DFT results

| Compound | Symmetry | Case | Functional | Result | experiment |
|---|---|---|---|---|---|
| tungsten oxide WO3 | No. 9 | - | r2SCAN+U, harmonic | softest zone-centre optic mode frequency (r²SCAN+U, negative when imaginary) 52 cm^-1; max. phonon frequency at q = 0 (r2SCAN+U, without NAC) 1006 cm^-1; wavenumber of the softest cell-doubling mode from r²SCAN+U (negative when imaginary) 33 cm^-1; frequency of the most unstable phonon mode from r²SCAN+U (negative, or 0 if all modes are stable) 0 cm^-1; highest r2SCAN+U phonon frequency 1014 cm^-1; ⟨ωph⟩ (r2SCAN+U) 412 cm^-1 | - |
| thallium copper oxide TlCuO | No. 119 | - | r2SCAN+U, harmonic | softest zone-centre optic mode frequency (r²SCAN+U, negative when imaginary) 9 cm^-1; max. phonon frequency at q = 0 (r2SCAN+U, without NAC) 553 cm^-1; wavenumber of the softest cell-doubling mode from r²SCAN+U (negative when imaginary) -6 cm^-1; highest r2SCAN+U phonon frequency 575 cm^-1 | - |
| lithium chromium fluoride Li3CrF6 | No. 14 | - | harmonic phonons (r2SCAN+U, with PBEsol+U's Born charges) | softest zone-centre optic mode frequency (r²SCAN+U, negative when imaginary) 80 cm^-1; max. phonon frequency at q = 0 (r2SCAN+U, without NAC) 596 cm^-1; wavenumber of the softest cell-doubling mode from r²SCAN+U (negative when imaginary) 47 cm^-1; frequency of the most unstable phonon mode from r²SCAN+U (negative, or 0 if all modes are stable) 0 cm^-1; highest r2SCAN+U phonon frequency 670 cm^-1; ⟨ωph⟩ (r2SCAN+U) 317 cm^-1 | - |
| calcium copper oxide CaCuO2 | No. 63 | element: Ca | harmonic phonons (r2SCAN+U, with PBEsol+U's Born charges) | softest zone-centre optic mode frequency (r²SCAN+U, negative when imaginary) 94 cm^-1; max. phonon frequency at q = 0 (r2SCAN+U, without NAC) 648 cm^-1; wavenumber of the softest cell-doubling mode from r²SCAN+U (negative when imaginary) 32 cm^-1; frequency of the most unstable phonon mode from r²SCAN+U (negative, or 0 if all modes are stable) 0 cm^-1; highest r2SCAN+U phonon frequency 669 cm^-1; ⟨ωph⟩ (r2SCAN+U) 306 cm^-1 | CaCuO2 (infinite-layer, P4/mmm): highest zone-centre phonon 573 cm⁻¹ (film, 300 K, infrared reflectivity) |
| spinel MnCr2O4 | - | element: Cr | harmonic phonons (r2SCAN+U, with PBEsol+U's Born charges) | softest zone-centre optic mode frequency (r²SCAN+U, negative when imaginary) 193 cm^-1; max. phonon frequency at q = 0 (r2SCAN+U, without NAC) 683 cm^-1; wavenumber of the softest cell-doubling mode from r²SCAN+U (negative when imaginary) 99 cm^-1; frequency of the most unstable phonon mode from r²SCAN+U (negative, or 0 if all modes are stable) 0 cm^-1; highest r2SCAN+U phonon frequency 683 cm^-1; ⟨ωph⟩ (r2SCAN+U) 397 cm^-1 | - |
| CuNi4O5 | P-1 | - | harmonic phonons (r2SCAN+U, with PBEsol+U's Born charges) | softest zone-centre optic mode frequency (r²SCAN+U, negative when imaginary) 148 cm^-1; max. phonon frequency at q = 0 (r2SCAN+U, without NAC) 550 cm^-1; wavenumber of the softest cell-doubling mode from r²SCAN+U (negative when imaginary) 81 cm^-1; frequency of the most unstable phonon mode from r²SCAN+U (negative, or 0 if all modes are stable) 0 cm^-1; highest r2SCAN+U phonon frequency 577 cm^-1; ⟨ωph⟩ (r2SCAN+U) 316 cm^-1 | - |
| Cu2PdO3 | Cccm | - | harmonic phonons (r2SCAN+U, with PBEsol+U's Born charges) | softest zone-centre optic mode frequency (r²SCAN+U, negative when imaginary) 124 cm^-1; max. phonon frequency at q = 0 (r2SCAN+U, without NAC) 652 cm^-1; wavenumber of the softest cell-doubling mode from r²SCAN+U (negative when imaginary) 49 cm^-1; frequency of the most unstable phonon mode from r²SCAN+U (negative, or 0 if all modes are stable) 0 cm^-1; highest r2SCAN+U phonon frequency 656 cm^-1; ⟨ωph⟩ (r2SCAN+U) 348 cm^-1 | - |
| calcium copper oxide Ca4Cu5O10 | No. 67 | - | harmonic phonons (r2SCAN+U, with PBEsol+U's Born charges) | softest zone-centre optic mode frequency (r²SCAN+U, negative when imaginary) 46 cm^-1; ⟨ωph⟩ (r2SCAN+U) 329 cm^-1; r2SCAN+U ZPE 61.2 meV per atom; highest r2SCAN+U phonon frequency 687 cm^-1; r2SCAN+U rms vibrational amplitude of Ca per Cartesian direction at 0 K 0.0485 Å; mean force constant of the calcium sublattice at the r²SCAN+U level 130 N/m | - |